According to LDA, NbCo2 in Fd-3m has an electronic density of states near the Fermi level (within about 0.4 eV) of 1.526 states/eV per atom. According to GGA-PBEsol, CdHgZnSe3 in No. 8 has a formation energy from the elements of -0.47 eV/atom. At the r²SCAN level, Ta2Si in P-3m1 shows an electronic density of states near the Fermi level (within about 0.4 eV) of 0.396 states/eV per atom and a max. Γ phonon freq. (computed cell) of 431.0 cm⁻¹. According to HSE, ZnCd4Se5 in I-4 has a calculated direct gap Eg,dir of 1.602 eV. According to SCAN+rVV10, Co2AuSi2 in No. 127 has an electronic density of states near the Fermi level (within about 0.2 eV) of 0.315 states/eV per atom. According to r²SCAN, Cd5ZnS3Se3 in No. 146 has a lattice constant a of 7.242 Å, a lattice parameter c of 20.57 Å, a theoretical density of 5.121 g/cm^3 and a mean nearest-neighbor separation of 2.505 Å. At the r²SCAN level, RhNiSb in P4/nmm shows a lattice constant a of 3.752 Å, a lattice parameter c of 6.511 Å, a theoretical density of 10.27 g/cm^3 and a mean nearest-neighbor separation of 2.527 Å. At the r2SCAN+rVV10 level, LiAgTeBr6 in No. 146 shows a formation energy from the elements of -0.91 eV/atom. According to HSE, MoOBr2I2 in No. 12 has an electronic density of states near the Fermi level (within about 0.2 eV) of 0.137 states/eV per atom. According to HSE, Ca3PCl3 in Pm-3m has a calculated direct gap Eg,dir of 2.777 eV. At the GGA-PBEsol level, CaCo2Si2N in No. 139 shows a lowest zone-center optical phonon frequency (negative if imaginary) of 143.7 cm⁻¹. At the MS-PBEl level, ordered Mo0.5W0.5TiSi2 in No. 25 shows an electronic density of states near the Fermi level (within about 0.2 eV) of 0.438 states/eV per atom. When unstrained CeO2 (Fm-3m) is measured, the volume is 13.19 Å³/atom (295 K, diffraction). At the revTPSS level, ceria (CeO2) (+1.5% [001] uniaxial strain) shows an atomic volume of 13.5 Å3/atom. At the HSE level, SrAgLiGe2 in No. 119 (lattice fixed to that of SrAgCuGe2) shows a calculated bandgap energy of 0.00 eV. At the GGA-PBEsol level, GaAl3 in C2/m shows a formation energy from the elements of 0.01 eV/atom. According to GGA-PBEsol, HfTiWSi6 in P2 (remark: without LO-TO splitting) has a highest-frequency Γ mode without LO–TO splitting of 415 cm⁻¹. At the rev-vdW-DF2 level, Ta2HfB6 in No. 191 (lattice fixed to that of Ta2NbB6) shows an electronic density of states near the Fermi level (within about 0.2 eV) of 0.254 states/eV per atom. At the LDA level, ordered In0.25Al0.75Sb0.5As0.5 in No. 8 (ε_biax = +1.6% in the (010) plane) shows a calculated bandgap energy of 0.00 eV. When unstrained SnO2 (rutile, P42/mnm) is measured, the band gap is 3.8 eV (powder, UV-vis-NIR diffuse reflectance). At the HSE level, SnO2 (tin dioxide) in No. 61 (ε_biax = +0.5% in the (001) plane) shows a calculated direct gap Eg,dir of 2.510 eV, an energy difference ΔE with respect to the unstrained lattice of 0.330 meV atom⁻¹ and a mean biaxial stress (tension positive) of 0.926 GPa. According to r²SCAN, GeSn2C3 in No. 156 has a hole effective mass (harmonic mean over directions) of 0.310 m_0. At the LDA level, WGa2 in No. 63 shows an electronic density of states near the Fermi level (within about 0.2 eV) of 0.264 states/eV per atom. As measured, YbMn2Sb2 (P-3m1) has an ordered moment of 3.6 μB (trigonal CaAl2Si2-type, for Mn, neutron diffraction). According to PBEsol+SOC, YbMn2Sb2 in No. 164 (remark: not the ground state; 4f moments left out) has an electronic density of states near the Fermi level (within about 0.2 eV) of 0.910 states/eV per atom, a max. atomic spin moment ms of 4.049 μB and a magnitude of the largest atomic orbital magnetic moment of 0.031 μB. At the GFN1-xTB (tight binding) level, SnSi4Ge2C in No. 8 ((001) in-plane biaxial strain of -4.5%, no out-of-plane cell relaxation) (remark: without LO-TO splitting) shows a highest-frequency Γ mode without LO–TO splitting of 725 cm⁻¹. At the optB88-vdW level, BaAg2TiF8 in No. 10 shows a calculated bandgap energy of 1.90 eV. According to r2SCAN+rVV10, ordered SnCl1.5Br0.5 in No. 63 has a hole effective mass (harmonic mean over directions) of 1.569 m_0. According to r²SCAN, MnCoNi4 in No. 25 (pressure: 10 GPa) has a magnetic moment of 1.36 μB/atom. According to HSE, Zn3TaVO8 in No. 36 has a formation energy from the elements of -2.11 eV/atom. According to r²SCAN, Ag2GeTe2O in No. 36 (remark: doubtful: the gap is so narrow that the bands may be inverted) has a hole effective mass (harmonic mean over directions) of 0.562 m_0. According to HISS, Y3GeC in No. 221 has a calculated bandgap energy of 0.00 eV. According to r²SCAN, Al4NPAs2 in No. 38 has a lowest zone-center optical phonon frequency (negative if imaginary) of 88.39 cm⁻¹. According to HSE, SrPtSb-type BaPtAs has a lowest zone-center optical phonon frequency (negative if imaginary) of 69.47 cm⁻¹. At the PBEsol+D3(BJ) level, Cs2MgPbCl6 in Fm-3m (remark: doubtful: it includes the strain energy of another functional's geometry) shows a formation energy from the elements of -2.03 eV/atom.